crystal  symmetry  case  method  remark  result  lab value
MgHgS2  P3m1, no. 156  -  hybrid DFT (HSE06)  -  calculated direct gap Eg,dir 1.752 eV; mh* (harmonic average over directions) 0.415 m_e  -
ZrTaCrC  P-6m2, no. 187  -  DFT (r2SCAN)  -  near-Fermi-level density of states (DOS, window half-width ≈ 0.2 eV) 0.762 states/eV per atom; spin polarization around the Fermi energy -4.52 %; largest local spin magnetic moment μ_spin 2.100 Bohr magnetons  -
Cu3AsS4  Pmm2, no. 25  -  DFT (r2SCAN)  -  atomic volume 18 Å3/atom  Cu3AsS4 (Pmn21): volume 18.37 Å³/atom (diffraction)
Ga4BAs4Sb  R3m, no. 160  -  DFT (r2SCAN)  -  atomic volume 22 Å3/atom  -
RhPdIn2  P4/mmm, no. 123  67% unlike-species pairs, P4/mmm ordering  rVV10  -  calculated energy band gap 0.0 eV  -
zinc-blende ZnS  -  -  hybrid DFT (HSE06)  -  atomic volume 20 Å3/atom  volume 19.84 Å³/atom (diffraction)
La2Pd  R-3m, no. 166  -  vdW-DF-C09  doubtful: it includes the strain energy of another functional's geometry  E_f -0.4 eV/atom  -
W2Mo2SeTe7  P3m1, no. 156  -  rev-vdW-DF2  -  atomic volume 25 Å3/atom  -
Ti2Ni7  C2/m, no. 12  -  BLYP  -  calculated energy band gap 0.0 eV  -
CaSeO3  P21/c  -1.5% biaxial strain in the (010) plane  DFT-PBEsol  -  CBM effective mass 1.22 m_e  -
NaAgBaFeV2O8  P3m1, no. 156  -1% (0001) biaxial strain  PET-OMAD-S (machine-learned potential)  -  atomic volume 13 Å3/atom  -
Ba3CaGe2O8  P-3m1  -  DFT (r2SCAN)  doubtful  mh* (harmonic average over directions) 3.084 m_e  -
Co3Pd  P-6m2, no. 187  -  BEEF-vdW  -  net spin moment 1.4 Bohr magnetons per atom  -
Ag3AsO4  R3c, no. 161  +0.5% strain applied along the [11-20] axis  hybrid DFT (HSE06)  doubtful  elastic strain energy 0.035 meV/atom; uniaxial stress (tension positive) 0.152 GPa  -
Ga2SSe2  Cc, no. 9  -  PET-OMat-S (machine-learned potential)  -  bulk modulus B 25 GPa  -
C9H8BrNO  P-1  at 8 GPa  MACE-MPA-0+D3(BJ) (machine-learned potential)  -  atomic volume 8 Å3/atom  C9H8BrNO (P-1) at ambient pressure: volume 10.67 Å³/atom (298 K, diffraction)
Nb3Ru4Ti  I4/mmm  -  PET-OMat-S (machine-learned potential)  -  elastic constant C44 69.37 GPa; Poisson's ratio νH in the Hill approximation 0.353; vL (polycrystal) 5.726 km/s; transverse elastic wave velocity in the polycrystal 2.727 km/s; Debye temperature derived from elastic moduli 364.1 K  -
GaCu2Ag  P4/mmm, no. 123  at the lattice parameters of AuCu2Ag  PET-OMat-S (machine-learned potential)  -  bulk modulus B 86 GPa  -
Mg2Co2Si  P4/mbm, no. 127  -  PBEsol+DMFT  -  largest paramagnetic-state d-shell local moment at long times 0.164 Bohr magnetons; instantaneous d-shell moment (maximum over sites) 1.314 Bohr magnetons; quasiparticle mass enhancement factor m*/mb 1.342  -
HfZrTi2Pd4Cu4Ga4  I-42m, no. 121  -  PET-OMat-S (machine-learned potential)  -  atomic volume 15 Å3/atom  -
K2CrSe2  Ibam, no. 72  -  DFT-PBEsol  not the ground state  E_f -0.7 eV/atom  -
Hf3GeO8  I-42m, no. 121  at the lattice parameters of Hf3SiO8  hybrid DFT (HSE06)  -  bulk modulus B 251 GPa  -
Nb2MoWSe8  Pm  +2% biaxial strain in the (001) plane  r²SCAN+D3(BJ)  doubtful: the cells may differ in a second way, such as a distortion that only some of them made, so their differences needn't come from the stated change  near-Fermi-level density of states (DOS, window half-width ≈ 0.4 eV) 0.403 states/eV per atom  -
AuCu2GaS4  I-42m  +1% biaxial strain in the (001) plane  DFT (r2SCAN)  -  near-Fermi-level density of states (DOS, window half-width ≈ 0.2 eV) 0.640 states/eV per atom; elastic strain energy 0.710 meV/atom; average in-plane normal stress (+ tensile, − compressive) 0.658 GPa  -